Calculated properties

When Ag4Au4Ge (space group I4/mmm) is calculated with DFT-r2SCAN, the volume is 17.4 Å³/atom. When ordered Hg0.25Zn0.75Se (space group R3m) is calculated with Stillinger-Weber (force field), the volume is 24.0 Å³/atom. We ran SevenNet-0+D3(BJ) (machine-learned potential) on TiBaN2 (space group I-42d) and found that its bulk modulus is 92 GPa. We ran PET-MAD-S 1.6 (machine-learned potential) on Lu3YC2F4 (space group Cm) and found that its volume is 15.1 Å³/atom. When GaPtYSr (space group Amm2) is calculated with PET-OMAD-S (machine-learned potential) (remark: without LO-TO splitting), the highest zone-center phonon is 180 cm-1. When RhV (space group P2/m) (-1% (001) biaxial strain) is calculated with DFT-PBEsol (remark: without LO-TO splitting), the highest zone-center phonon is 305 cm-1. When CoCa2O3 (space group Immm) is calculated with DFT-r2SCAN, the largest spin moment on one atom is 0.924 μB. When Si (space group C2/m) (+1% [100] uniaxial strain) is calculated with spline MEAM (force field), the energy relative to the unstrained cell is 0.642 meV/atom and the uniaxial stress, positive in tension is 1.028 GPa. When NbW2Mo9 (space group Immm) is calculated with DFT (LDA), the density of states within about 0.4 eV of the Fermi level is 0.596 states/eV per atom. We ran DFT-r2SCAN on CaPd2SiAs (space group I4mm) and found that its resistivity at 300 K is 29.7 μΩ cm. Experiment gives Sn3N4 (Fd-3m) a nanoindentation hardness of 13 GPa (polycrystal, load 0.003 N, nanoindentation). We ran PET-MAD-S 1.6 (machine-learned potential) on β-Sn3N4 and found that its elastic constant C44 is 31.09 GPa, its highest zone-centre vibration of the computed cell is 754.9 cm⁻¹, its Poisson's ratio (Hill average) is 0.368, its Vickers hardness (empirical estimate) is 5.107 GPa, its longitudinal speed of sound in a polycrystal is 5.263 km/s and its transverse speed of sound in a polycrystal is 2.407 km/s. We ran BEEF-vdW on ordered TlCl0.4Br0.6 (space group C2/m) (remark: doubtful) and found that its hole mass (harmonic mean over directions) is 0.590 m_e.